First-principles data

* NaFeF3 (Cmcm), (110) surface, 6.0 Å film: PBE surface energy 0.3 J/m2
* Ni4GeSi3 (#25): MACE-MPA-0 (machine-learned potential) (remark: doubtful: it relaxed to a cell whose proportions differ from the given one's by over 8%) volume 12 Å³/atom
* rock-salt BaS, (1 1 0) surface, 13.3 Å film: PBE ionization potential 3.7 eV [experiment: BaS (cubic, Fm-3m): ionisation energy 4.9 eV (298 K, photoelectric threshold)]
* Al3Ga2Sb5 (#8), (11-20) surface, 4.3 Å film: HSE06 electron affinity 3.5 eV
* Cu3LiNa2Cl6 (#157): PBE shear modulus (Hill average) 6.10 GPa, Young's modulus (Hill average) 17.11 GPa, highest zone-centre vibration of the computed cell 374.4 cm⁻¹, energy of mixing from LiCuCl2 and NaCuCl2 in the P3m1 structure -4.056 meV/atom
* Al3S4 (#141): r²SCAN density of states within about 0.4 eV of the Fermi level 0.224 states/eV per atom
* B2 ScRu (Pm-3m), (110) surface, 18.2 Å film: r²SCAN work function 4.1 eV
* Al2NP (#160), (11-20) surface, 5.2 Å film: PBE calculated band gap 0.9 eV
* BaB6 (#221): r²SCAN lattice constant a 4.268 Å [experiment: a = 4.268 Å (cubic hexaboride)]
* SiO2 (#1), Ag_Si (site 4 of 4), 1 in 8: HSE06@PBE calculated widest gap near the Fermi level 4.296 eV, calculated gap between filled and empty levels 1.899 eV, net spin moment of the cell 1 μB, largest spin moment on one atom 0.219 μB [experiment: undoped SiO2 (amorphous): band gap 8.9 eV (approximate)]
* eta-MgZn2 (P63/mmc): SevenNet-0 (machine-learned potential) volume 17 Å³/atom [experiment: volume 16.23 Å³/atom (diffraction)]
* Sn3CGe2 (#156), (11-20) surface, 8.1 Å film: PBE ionization potential 4.3 eV
* In2Ga4SeS5, neutral Ga vacancy (site 3 of 4) in a sheet, 36-atom cell, from the pure elements: r2SCAN+D3(BJ)-ATM formation energy 3.0 eV
* Bi2Sb2TeSe5 (#6): LDA (remark: doubtful: the gap is so narrow that the bands may be crossed or inverted) calculated band gap 0.1 eV
* AlInCu2O4 (#12): MACE-MPA-0+D3(BJ) (machine-learned potential) (remark: without LO-TO splitting) highest zone-center phonon 675 cm-1
* AlGa3In2N6 (#156), Zn_In (site 2 of 2), 1 in 8: PBEsol lattice constant a 3.255 Å, lattice constant c 16.18 Å, mean distance from the doped site to its 4 nearest neighbours 1.997 Å, change in volume per atom -1.396 %
* Mo3S4SeTe (#8): PET-OMat-S+D3(BJ) (machine-learned potential) bulk modulus 58 GPa
* ilmenite-type TiNiO3, Fe_Ni, 25% Fe: LDA+U (remark: not the ground state) net spin moment of the cell 10 μB, largest spin moment on one atom 3.351 μB
* RuNiSi4 (P4/mmm), (101) surface, 6.4 Å film: PBE surface energy 1.1 J/m2
* AlIn3O6 (#146), Mo_In (site 2 of 3), 1 in 12: PBE net spin moment of the cell 2.926 μB, largest spin moment on one atom 2.254 μB
* HgCdTe2 (#156), (11-20) surface, 6.8 Å film: LDA ionization potential 5.5 eV
* Pt2B (#194), (10-10) surface, 5.1 Å film: PBE mean distance to the nearest neighbour 2.069 Å, distance between the film's outermost nuclei 4.037 Å, shortest distance between two atoms 2.063 Å
* Mo2SSe3 (#156), neutral V_Mo (next to 6 Se), 24-atom cell, from the pure elements: r2SCAN+D3(BJ) formation energy 5.6 eV
* AlGaIn2N4 (#8): PBE shortest distance between two atoms 1.889 Å